DFT results

Task: estimate the PBEsol result for AuIn2Sn2 (space group Aea2).
Answer: bulk modulus 59 GPa

Q: What does PET-OMAD-S (machine-learned potential) give for Nb6B3C (space group Amm2)?
A: The bulk modulus is 230 GPa.

Q: What does PET-OMat-S (machine-learned potential) give for orthorhombic ordered CrP₀.₅As₀.₅ (space group Pmn2₁)?
A: The bulk modulus is 106 GPa.

Q: What does r2SCAN give for alpha-Sn?
A: The bulk modulus is 43 GPa.
In the lab, Sn (Fd-3m) shows a bulk modulus of 43 GPa (diamond cubic (alpha)).

Task: estimate the PBE result for monoclinic Cs₂BiSbO₄ (space group C2).
Answer: bulk modulus 19 GPa

Q: What does PET-OMAD-S (machine-learned potential) give for tetragonal SnPbSi₂Ge₄ (space group I4̄)?
A: The bulk modulus is 59 GPa.

Q: What does r2SCAN give for tetragonal NaHg₂SI (space group P4/mmm)?
A: The bulk modulus is 26 GPa.

Q: What does PET-MAD-S 1.6+D3(BJ) (machine-learned potential) give for monoclinic ordered W₀.₅Mo₀.₅SSe (space group Pm)?
A: The bulk modulus is 52 GPa.

Task: estimate the PBE result for orthorhombic CdScInSe₄ (space group P222).
Answer: bulk modulus 27 GPa

Q: What does PET-MAD-S 1.6 (machine-learned potential) give for zinc-blende CdTe (space group F4̄3m)?
A: The bulk modulus is 37 GPa.
Experimentally, it has a bulk modulus of 43.7 GPa.

Task: estimate the PET-OMat-S (machine-learned potential) result for hexagonal ZrMoN₂ (space group P6̄m2).
Answer: bulk modulus 265 GPa

Q: What does PET-OMAD-S+D3(BJ) (machine-learned potential) give for In6Sb3PAs2 (space group P3m1)?
A: The bulk modulus is 53 GPa.